Within PBEsol, hexagonal WSi2 [P6222] is found to have a volume of 13.3 Å³/atom. Experiment gives WSi2 (I4/mmm) a volume of 13.48 Å³/atom (diffraction).

Within PBEsol, YTaO4 [P-4m2] (at 4.5 GPa) is found to have a volume of 11.0 Å³/atom. In the lab, YTaO4 (P2/c) at ambient pressure shows a volume of 12.22 Å³/atom (diffraction).

Within SevenNet-0+D3(BJ) (machine-learned potential), Cu2InGaO4 [Pmma] (+1.5% uniaxial strain along [001]) is found to have a volume of 12.6 Å³/atom.

hcp Cd [P63/mmc] (+2.25% uniaxial strain along [11-20]) was studied in r2SCAN, where its volume equals 22.1 Å³/atom. As measured, unstrained Cd (P63/mmc) has a volume of 21.59 Å³/atom (diffraction).

cuprite red copper oxide (uniaxial [001] strain of +1.5%) was studied in LDA+U, where its volume equals 12.3 Å³/atom. In the lab, unstrained Cu2O (Pn-3m) shows a volume of 12.97 Å³/atom (diffraction).

Within LDA, Fe7Ru [Im-3m] is found to have a volume of 10.9 Å³/atom.

MnPS3 (manganese thiophosphate) [C2/m] was studied in LDA, where its volume equals 18.5 Å³/atom.

Within PBE, Ti2Ru4PtAl3 [R3m] is found to have a volume of 14.1 Å³/atom.

Ti4CoNi3Si4 [Pm] (-1% biaxial strain in the (001) plane) was studied in LDA, where its volume equals 12.2 Å³/atom.

Ru4Ge3Si [R3] (-1% (0001) biaxial strain) was studied in PBE, where its volume equals 14.1 Å³/atom.

stannite-type copper manganese tin sulfide was studied in PBE, where its volume equals 20.7 Å³/atom.

Pd2GeSi [P21/m] (+1.5% biaxial strain in the (010) plane) was studied in PBEsol, where its volume equals 15.3 Å³/atom.

Within PET-OMAD-S (machine-learned potential), AgLi5AlSn [R3m] is found to have a volume of 16.6 Å³/atom.

Within PBEsol, zinc-blende niobium(III) nitride is found to have a volume of 13.2 Å³/atom. As measured, NbN (Fm-3m) has a volume of 10.47 Å³/atom (diffraction).

PtPdSi2 [Pmn2_1] (uniaxial [100] strain of -3%) was studied in LDA, where its volume equals 14.4 Å³/atom.

Within GFN1-xTB (tight binding), GaAlP2 [P3m1] (ordered P3m1 structure with 25% unlike-atom pairs) is found to have a volume of 21.9 Å³/atom.

Within r²SCAN+rVV10, Mg3GaAlO6 [R3m] (+0.5% uniaxial strain along [0001]) is found to have a volume of 10.8 Å³/atom.

Within PBE, rock-salt rubidium bromide is found to have a volume of 43.2 Å³/atom. In experiments on it, the volume is 40.65 Å³/atom (diffraction).

Ga2AsCl [Pmn21] (-1% biaxial strain in the (001) plane) was studied in PBEsol, where its volume equals 25.7 Å³/atom.

Within PBEsol, SnGe2Si3N8 [Pm] (at 10 GPa) is found to have a volume of 11.2 Å³/atom.

Within SevenNet-l3i5 (machine-learned potential), HfO2 [C2/m] is found to have a volume of 14.7 Å³/atom. In experiments on HfO2 (P21/c), the volume is 11.53 Å³/atom (diffraction).

MgHgO2 [P3m1] was studied in SevenNet-l3i5 (machine-learned potential), where its volume equals 15.3 Å³/atom.

Within LDA, Cs3HI2 [P4/mmm] is found to have a volume of 50.0 Å³/atom.

CuGaS2 (copper thiogallate) [P3m1] was studied in PET-OMAD-S (machine-learned potential), where its volume equals 18.5 Å³/atom. Experiment gives CuGaS2 (I-42d) a volume of 18.72 Å³/atom (diffraction).